Calculated properties

Formula; Space group; Case; Method; Remark; Result; measured
Nb2TiTaO8; Cm; on the lattice of Nb2TiVO8; DFT-PBEsol; -; calculated band-gap energy 0.00 eV; -
hexagonal TiSe; No. 194; (0001) plane strained biaxially by +2.4%, remaining dimensions unchanged; SevenNet-l3i5 (machine-learned potential); -; lowest zone-center optical phonon frequency (negative if imaginary) 142.8 cm^-1; -
Ga4TeSe3; P3m1; +1.5% uniaxial strain along [11-20]; rVV10; -; "E_strain 1.288 meV/atom; σ (uniaxial, tension positive) 0.935 GPa"; -
hexagonal Ga2TlLa3In3; No. 174; -; PET-OMAD-S (machine-learned potential); -; lowest zone-center optical phonon frequency (negative if imaginary) 41.98 cm^-1; -
rhombohedral InLiCs2Cl6; No. 166; -; DFT-PBE; -; cell volume per atom 30.0 Å^3/atom; volume = 28.02 Å³/atom (diffraction)
tetragonal Ti2SrBaO6; No. 107; -; DFT-PBEsol; -; "lattice parameter along the a axis 5.567 angstrom; lattice parameter c 7.941 angstrom; ρ_calc 5.622 g/cm^3; mean nearest-neighbor separation 2.088 angstrom"; -
Os4GeSi3; R3; -; DFT-PBE; -; direction-averaged hole mass m_h (harmonic mean) 1.156 m_e; -
rutile SnO2; No. 136; -; DFT (r2SCAN); -; "lowest zone-center optical phonon frequency (negative if imaginary) 117.8 cm^-1; average electronic part of the relative permittivity 4.116; zero-frequency electronic refractive index (directional average) 2.029"; electronic permittivity = 4.1 (approximate value), refractive index = 2 (mean index)
trigonal ordered Ga0.5Al0.5Sb; No. 156; uniaxial [1-100] strain of +0.5%; DFT (LDA); -; "E_strain 0.171 meV/atom; σ (uniaxial, tension positive) 0.424 GPa"; -
tetragonal SrO; No. 129; -; PBE+D3(BJ); -; "ρ_calc 5.159 g/cm^3; mean nearest-neighbor separation 2.438 angstrom; lattice parameter along the a axis 4.419 angstrom; lattice parameter c 3.415 angstrom; avg. NN distance at the Sr site (4 neighbors) 2.438 angstrom"; SrO (cubic, Fm-3m): density = 5.1 g/cm³ (298 K)
In3Ga2Al2As7; R3m; +1% biaxial strain in the (0001) plane, other dimensions held; PET-OMat-S (machine-learned potential); -; "E_strain 2.092 meV/atom; mean biaxial stress (tension positive) 1.269 GPa"; -
tetragonal ordered Ga0.5Sc0.5N; No. 115; -; DFT-PBE; -; cell volume per atom 13.3 Å^3/atom; -
trigonal Al6N2As3Sb; No. 156; -; PET-MAD-S 1.6 (machine-learned potential); -; cell volume per atom 19.2 Å^3/atom; -
tetragonal Cu2SrO2; No. 141; under biaxial strain of +1.6% in the (001) plane; DFT-PBE; -; "lattice parameter along the a axis 5.640 angstrom; lattice parameter c 9.751 angstrom; ρ_calc 5.282 g/cm^3; mean nearest-neighbor separation 1.975 angstrom; shortest center-to-vertex distance in the Cu coordination polyhedron 1.856 angstrom; distance from copper to the furthest atom in its first coordination sphere 1.856 angstrom"; unstrained Cu2SrO2 (I41/amd): a = 5.469, c = 9.826 Å (powder), density = 5.51 g/cm³ (single crystal, direct density measurement)
orthorhombic AlIn2AsSb2; No. 22; under biaxial strain of -1.5% in the (001) plane; TPSS; -; cell volume per atom 24.2 Å^3/atom; -
LiCrRu2; Fm-3m; +1% biaxial strain in the (001) plane; DFT-PBEsol; -; cell volume per atom 12.1 Å^3/atom; -
orthorhombic NiCoFe2B2; No. 28; under biaxial strain of +0.5% in the (001) plane; PET-OMat-S (machine-learned potential); -; "E_strain 0.495 meV/atom; mean biaxial stress (tension positive) 1.777 GPa"; -
monoclinic ordered Rb0.5Li0.5F; No. 15; uniaxial [100] strain of +2%; DFT-PBEsol; doubtful; direction-averaged hole mass m_h (harmonic mean) 5.734 m_e; -
hexagonal HgKSb; No. 194; -4.5% [1-100] uniaxial strain, lateral dimensions fixed; DFT-PBE; -; "E_strain 14.54 meV/atom; σ (uniaxial, tension positive) -3.022 GPa"; -
orthorhombic NiPtCoMn; No. 47; -; DFT (r2SCAN); -; "density of states within about 0.2 eV of the Fermi energy 0.551 states/eV per atom; ⟨v_F⟩ 5.040 10⁵ m/s; near-E_F spin polarization -33.33 %; maximum local spin moment 3.765 μ_B"; -
hexagonal CoCu; No. 187; -; MACE-MPA-0 (machine-learned potential); -; formation energy from the elements 0.15 eV per atom; -
clausthalite (PbSe); -; -; GW (G0W0@LDA); -; calculated band-gap energy 0.60 eV; band gap = 0.28 eV (cubic, 298 K)
B2 PdMg; -; -; DFT (r2SCAN); -; "lattice parameter along the a axis 3.155 angstrom; ρ_calc 6.915 g/cm^3; mean nearest-neighbor separation 2.732 angstrom; shortest center-to-vertex distance in the Pd coordination polyhedron 2.732 angstrom; distance from palladium to the furthest atom in its first coordination sphere 2.732 angstrom"; a = 3.17 Å (B2)
trigonal Sn2Si4C5Ge; No. 156; under biaxial strain of +1% in the (0001) plane; DFT (LDA); -; density of states within about 0.4 eV of the Fermi energy 0.170 states/eV per atom; -
rhombohedral OsNbLi2O6; No. 148; -; DFT-PBEsol; -; "lattice parameter along the a axis 5.135 angstrom; lattice parameter c 13.61 angstrom; ρ_calc 6.299 g/cm^3; mean nearest-neighbor separation 1.957 angstrom"; -
cubic BiSnBaNaO6; No. 216; -; DFT-PBE; -; formation energy from the elements -1.47 eV per atom; -
monoclinic Sc4N3F3; No. 5; uniaxial [100] strain of -2%; PET-MAD-S 1.6 (machine-learned potential); -; cell volume per atom 12.8 Å^3/atom; -
CdB2ZrO6; R-3; -; MACE-MPA-0 (machine-learned potential); -; "Hill-averaged shear modulus G_H 53.06 GPa; aggregate Young's modulus Y (VRH) 139.4 GPa; elastic stiffness coefficient c11 247.3 GPa; elastic stiffness coefficient c12 100.1 GPa; elastic stiffness coefficient c13 81.82 GPa; elastic stiffness coefficient c33 146.5 GPa"; -
w-BN; No. 186; under biaxial strain of -1.5% in the (0001) plane; DFT-PBE; without LO-TO splitting; maximum zone-center phonon frequency (no LO-TO splitting) 1131 cm^-1; unstrained BN (hexagonal, P63/mmc): highest zone-centre phonon = 1370 cm⁻¹ (Lorentz oscillator parameters from literature infrared data)
orthorhombic FeNa2O3; No. 36; -; vdW-DF2; doubtful: it includes the strain energy of another functional's geometry; formation energy from the elements -1.82 eV per atom; -
tetragonal Sn2CTe2; No. 139; -; r2SCAN+rVV10; -; calculated band-gap energy 0.00 eV; -
tetragonal Pt2Si; -; 5 GPa; DFT-PBE; -; "ab-plane ρ × λ 17.43 10⁻¹⁶ Ω m²; ρ × λ parallel to the c axis 6.290 10⁻¹⁶ Ω m²"; -